HSEsol run on cubic ZrO2 (Fm-3m) finished: theoretical E_g (direct) = 5.381 eV; vs lab value: ZrO2 (monoclinic, P21/c): smallest direct gap = 5.3 eV (electron energy loss spectroscopy)
DFT (PBEsol) run on wurtzite indium(III) phosphide, uniaxially strained by +3.6% along [0001], zero transverse strain finished: theoretical E_g (direct) = 0.305 eV; vs lab value: InP (P63mc): band gap = 1.42 eV (nanostructure, 300 K, photoluminescence)
HSE06@PBE run on calcium nitride chloride (Ca2NCl) (R-3m) finished: theoretical E_g (direct) = 3.687 eV
PBE0@PBE run on SrMg2Bi2 (P-3m1) finished: theoretical E_g (direct) = 1.739 eV
GW (G0W0@PBE) run on α-rhombohedral boron, biaxially strained by -2.4% in the (10-10) plane, cell otherwise fixed finished: theoretical E_g (direct) = 2.143 eV; vs lab value: B (amorphous): smallest direct gap = 2.08 eV (298 K, onset of direct absorption, tentative assignment, 0.37 um film, optical absorption)
r2SCAN meta-GGA run on wurtzite zinc sulphide finished: theoretical E_g (direct) = 2.634 eV; vs lab value: band gap = 3.91 eV (2H, 2 K, gap at Gamma)
HSE06@PBE run on Ga2AlP3 (P3m1) finished: theoretical E_g (direct) = 2.950 eV
GW (G0W0@PBE) run on zinc-blende GaN (F-43m), +2.4% biaxial strain in the (001) plane, other dimensions held finished: theoretical E_g (direct) = 2.440 eV; vs lab value: unstrained GaN (zincblende, F-43m): band gap = 3.3 eV (0 K, direct)
HSEsol run on 2H-silicon carbide finished: theoretical E_g (direct) = 4.963 eV; vs lab value: SiC (3C, F-43m): smallest direct gap = 6.0 eV (298 K)
DFT-LDA run on In2AlAs3 (P3m1) finished: theoretical E_g (direct) = 0.219 eV
PBE+D3(BJ) run on Ag3AsSe3 (R3c), -2% biaxial strain in the (0001) plane finished: theoretical E_g (direct) = 1.039 eV
DFT (PBEsol) run on GeSiO4 (Cmmm), +2.4% strain applied along the [001] axis finished: theoretical E_g (direct) = 2.794 eV
r2SCAN0 run on CdZn3S2Se2 (P3m1), -1.2% uniaxial strain along [1-100] finished: theoretical E_g (direct) = 2.709 eV
DFT (PBE) run on CdZnBr4, atomically thin sheet finished: theoretical E_g (direct) = 3.469 eV
HSE06@PBE run on YAlGa2N4 (I-4), +0.8% strain applied along the [001] axis finished: theoretical E_g (direct) = 3.698 eV
DFT (PBE) run on Ba2TiPbO6 (Fm-3m) finished: theoretical E_g (direct) = 1.673 eV
HSE03 run on BaPbTi2O6 (Fm-3m) finished: theoretical E_g (direct) = 3.020 eV
AM05 run on rocksalt thallium(I) bromide (Fm-3m), in the TlI lattice finished: theoretical E_g (direct) = 2.463 eV; vs lab value: unstrained TlBr (Pm-3m): smallest direct gap = 3.05 eV (optical)
DFT (PBE) run on BaSrCaMgSi2O8 (P3m1), +3% strain applied along the [0001] axis finished: theoretical E_g (direct) = 4.639 eV
HSE06@PBE run on Mo4SSeTe6 (Pm), -0.75% strain applied along the [010] axis finished: theoretical E_g (direct) = 1.254 eV
HSE06 hybrid DFT run on rocksalt lead(II) selenide (Fm-3m) finished: theoretical E_g (direct) = 0.884 eV; vs lab value: smallest direct gap = 0.29 eV (rocksalt, 300 K)
HSE06 hybrid DFT run on KGaSiO4 (P6_3) finished: theoretical E_g (direct) = 5.940 eV
r2SCAN meta-GGA run on InAl5As6 (Pmm2) finished: theoretical E_g (direct) = 1.617 eV
PBE0 run on aluminum antimonide (AlSb), +1.6% strain applied along the [110] axis finished: theoretical E_g (direct) = 2.656 eV; vs lab value: unstrained AlSb (F-43m): smallest direct gap = 2.15 eV